Computed values

Q: What does r²SCAN give for substitutional oxygen on the nitrogen site (site 2 of 4) in Sc5GaN6 [Pmmm, orthorhombic] (1 out of 24)?
A: The length of lattice vector a is 3.153 angstrom, the lattice constant b is 4.472 angstrom, the unit cell dimension c is 9.428 angstrom, the doped-site bond distance d_avg, averaged over the 6 nearest neighbours is 2.291 angstrom and the per-atom volume change ΔV/V0 is -0.010 %.

Task: estimate the r²SCAN result for ZrTaSi [P4/nmm, tetragonal].
Answer: length of lattice vector a 3.827 angstrom, unit cell dimension c 7.435 angstrom, density 9.156 g/cm3, mean nearest-neighbour (NN) spacing 2.744 angstrom and minimum nearest-neighbour distance 2.706 angstrom

Q: What does HSE06 give for Y2S2Se [Immm, orthorhombic]?
A: The length of lattice vector a is 4.030 angstrom, the lattice constant b is 5.365 angstrom, the unit cell dimension c is 12.78 angstrom, the density is 3.859 g/cm3, the mean nearest-neighbour (NN) spacing is 2.746 angstrom and the minimum nearest-neighbour distance is 2.715 angstrom.

Task: estimate the r²SCAN result for substitutional cadmium on the scandium site in ScNi2AsO6 [R3, rhombohedral] (1 out of 4).
Answer: length of lattice vector a 5.039 angstrom, unit cell dimension c 13.77 angstrom, doped-site bond distance d_avg, averaged over the 6 nearest neighbours 2.262 angstrom and per-atom volume change ΔV/V0 0.673 %

Task: estimate the r²SCAN result for FeZnSn2O6 [R3, rhombohedral].
Answer: length of lattice vector a 5.317 angstrom and unit cell dimension c 14.12 angstrom

Q: What does r²SCAN give for substitutional ruthenium on the cobalt site (site 4 of 4) in IrCo [R3m, rhombohedral] (with 25% ruthenium) (remark: not the ground state)?
A: The length of lattice vector a is 2.666 angstrom, the unit cell dimension c is 50.93 angstrom, the doped-site bond distance d_avg, averaged over the 12 nearest neighbours is 2.676 angstrom and the per-atom volume change ΔV/V0 is 1.683 %.

Q: What does r²SCAN give for Ti4RuPd [P4/mmm, tetragonal]?
A: The length of lattice vector a is 3.081 angstrom, the unit cell dimension c is 9.817 angstrom, the density is 7.108 g/cm3, the mean nearest-neighbour (NN) spacing is 2.691 angstrom and the minimum nearest-neighbour distance is 2.656 angstrom.

Task: estimate the r²SCAN result for MgTa2N4 [Cmcm, orthorhombic].
Answer: length of lattice vector a 3.016 angstrom, lattice constant b 9.893 angstrom and unit cell dimension c 10.42 angstrom

Task: estimate the r²SCAN result for CrCoB [Fmmm].
Answer: length of lattice vector a 4.130 angstrom, lattice constant b 7.053 angstrom, unit cell dimension c 7.333 angstrom, density 7.571 g/cm3, mean nearest-neighbour (NN) spacing 2.129 angstrom and minimum nearest-neighbour distance 2.065 angstrom

Q: What does HSE06 give for Rb2MnHgCl6 [R-3, rhombohedral] (remark: not the ground state)?
A: The length of lattice vector a is 7.358 angstrom, the unit cell dimension c is 17.75 angstrom, the density is 3.825 g/cm3, the mean nearest-neighbour (NN) spacing is 2.718 angstrom and the minimum nearest-neighbour distance is 2.541 angstrom.

Task: estimate the r²SCAN result for Li3Ba2NbN4 [C2/c, monoclinic].
Answer: length of lattice vector a 11.25 angstrom, lattice constant b 5.653 angstrom and unit cell dimension c 11.05 angstrom
Experiment gives Li3Ba2NbN4 (C2/c) a = 11.296, b = 5.673, c = 11.347 Å (single crystal, 296 K, single-crystal X-ray diffraction, on the paper's own axes).

Task: estimate the r²SCAN result for Zr3Ti2TaN6 [C2/m, monoclinic].
Answer: length of lattice vector a 5.436 angstrom, lattice constant b 9.419 angstrom and unit cell dimension c 5.443 angstrom

Task: estimate the r²SCAN result for substitutional germanium on the chromium site in L12-ordered CrPt3 (1 out of 8).
Answer: length of lattice vector a 3.901 angstrom, doped-site bond distance d_avg, averaged over the 12 nearest neighbours 2.767 angstrom and per-atom volume change ΔV/V0 0.519 %

Q: What does r²SCAN give for substitutional lutetium on the yttrium site in M-yttrium orthotantalate (1 out of 4)?
A: The length of lattice vector a is 6.973 angstrom, the lattice constant b is 10.93 angstrom, the unit cell dimension c is 5.052 angstrom, the doped-site bond distance d_avg, averaged over the 8 nearest neighbours is 2.333 angstrom and the per-atom volume change ΔV/V0 is -0.884 %.

Task: estimate the r²SCAN result for substitutional lead on the indium site (site 2 of 3) in beta-diindium trisulfide (1 out of 16).
Answer: length of lattice vector a 7.731 angstrom, unit cell dimension c 32.67 angstrom, doped-site bond distance d_avg, averaged over the 4 nearest neighbours 2.647 angstrom and per-atom volume change ΔV/V0 1.485 %

Task: estimate the r²SCAN result for substitutional mercury on the zinc site in ordered Zn0.25Cd0.75Se [P-43m, cubic] (1 out of 4).
Answer: length of lattice vector a 6.054 angstrom, doped-site bond distance d_avg, averaged over the 4 nearest neighbours 2.681 angstrom and per-atom volume change ΔV/V0 1.612 %

Q: What does r²SCAN give for substitutional iridium on the cobalt site (site 3 of 3) in Co3PtAl4 [P4/mmm, tetragonal] (1 out of 12)?
A: The length of lattice vector a is 3.985 angstrom, the unit cell dimension c is 6.172 angstrom, the doped-site bond distance d_avg, averaged over the 8 nearest neighbours is 2.515 angstrom and the per-atom volume change ΔV/V0 is 1.420 %.

Q: What does r²SCAN give for Mo2CoNi [I4/mmm, tetragonal]?
A: The length of lattice vector a is 3.744 angstrom and the unit cell dimension c is 7.399 angstrom.

Q: What does PBEsol give for PuSb2 [Cmce]?
A: The length of lattice vector a is 6.113 angstrom, the lattice constant b is 6.087 angstrom, the unit cell dimension c is 16.77 angstrom, the density is 10.38 g/cm3, the mean nearest-neighbour (NN) spacing is 3.024 angstrom and the minimum nearest-neighbour distance is 2.932 angstrom.

Task: estimate the rVV10 result for USeO5 [P21/m, monoclinic].
Answer: length of lattice vector a 4.254 angstrom, lattice constant b 9.476 angstrom and unit cell dimension c 5.356 angstrom
Experiment gives it a = 5.408, b = 9.278, c = 4.255 Å (diffraction, on the paper's own axes).

Q: What does r²SCAN give for Ta5W4Ru [P4/mmm, tetragonal]?
A: The length of lattice vector a is 3.208 angstrom, the unit cell dimension c is 16.11 angstrom, the density is 17.43 g/cm3, the mean nearest-neighbour (NN) spacing is 2.779 angstrom and the mean separation ⟨d⟩ between ruthenium and its 8 closest neighbors is 2.774 angstrom.

Q: What does r²SCAN give for substitutional zinc on the cobalt site (next to 4 Co and 8 Ni) in Co3Ni8 [C2/m, monoclinic] (with 16.7% zinc)?
A: The length of lattice vector a is 7.851 angstrom, the lattice constant b is 3.482 angstrom, the unit cell dimension c is 8.864 angstrom, the doped-site bond distance d_avg, averaged over the 12 nearest neighbours is 2.496 angstrom and the per-atom volume change ΔV/V0 is 0.755 %.

Task: estimate the PBEsol result for Be3ZnCd2Se3Te3 [P31m].
Answer: length of lattice vector a 7.030 angstrom, unit cell dimension c 6.713 angstrom, density 5.415 g/cm3, mean nearest-neighbour (NN) spacing 2.365 angstrom and minimum nearest-neighbour distance 2.220 angstrom

Task: estimate the r²SCAN result for In substituting for Te in alpha-TeO2 [P41212] (1 in 8).
Answer: length of lattice vector a 4.970 angstrom, unit cell dimension c 7.198 angstrom, doped-site bond distance d_avg, averaged over the 4 nearest neighbours 2.158 angstrom and per-atom volume change ΔV/V0 -1.661 %

Task: estimate the r²SCAN result for Sc9In3N2 [P-3m1].
Answer: length of lattice vector a 6.347 angstrom and unit cell dimension c 7.791 angstrom

Q: What does r²SCAN give for MgScHfFe [P4mm, tetragonal]?
A: The length of lattice vector a is 3.066 angstrom, the unit cell dimension c is 8.209 angstrom, the density is 6.534 g/cm3, the mean nearest-neighbour (NN) spacing is 2.758 angstrom and the minimum nearest-neighbour distance is 2.631 angstrom.

Task: estimate the r²SCAN result for YSc4AlN6 [Cm, monoclinic].
Answer: length of lattice vector a 16.49 angstrom, lattice constant b 3.175 angstrom and unit cell dimension c 5.579 angstrom

Q: What does r²SCAN give for substitutional chlorine on the oxygen site in MgHOF [Pnma, orthorhombic] (1 out of 8)?
A: The length of lattice vector a is 10.24 angstrom, the lattice constant b is 3.126 angstrom, the unit cell dimension c is 4.986 angstrom, the mean shortest interatomic distance from the doping site is 1.594 angstrom and the per-atom volume change ΔV/V0 is 12.55 %.

Task: estimate the r2SCAN+rVV10 result for substitutional gold on the arsenic site (6-fold site) in α-diarsenic tritelluride [C2/m, monoclinic] (1 out of 12).
Answer: length of lattice vector a 14.39 angstrom, lattice constant b 4.038 angstrom, unit cell dimension c 9.998 angstrom, doped-site bond distance d_avg, averaged over the 6 nearest neighbours 2.875 angstrom and per-atom volume change ΔV/V0 -1.789 %

Task: estimate the r²SCAN result for Ta2MoN3 [P-6m2, hexagonal].
Answer: length of lattice vector a 2.923 angstrom, unit cell dimension c 8.564 angstrom, density 13.10 g/cm3, mean nearest-neighbour (NN) spacing 2.207 angstrom and minimum nearest-neighbour distance 2.203 angstrom

Q: What does HSE06 give for KAlSTe [I212121, orthorhombic]?
A: The length of lattice vector a is 6.934 angstrom, the lattice constant b is 7.462 angstrom, the unit cell dimension c is 9.614 angstrom, the density is 3.014 g/cm3, the mean nearest-neighbour (NN) spacing is 2.605 angstrom and the mean separation ⟨d⟩ between sulfur and its 2 closest neighbors is 2.267 angstrom.

Q: What does PBEsol give for Hf substituting for Y (6-fold site) in Y3InN2 [P63/mmc] (1 in 18)?
A: The length of lattice vector a is 3.451 angstrom, the unit cell dimension c is 21.17 angstrom, the doped-site bond distance d_avg, averaged over the 6 nearest neighbours is 2.338 angstrom and the per-atom volume change ΔV/V0 is -1.447 %.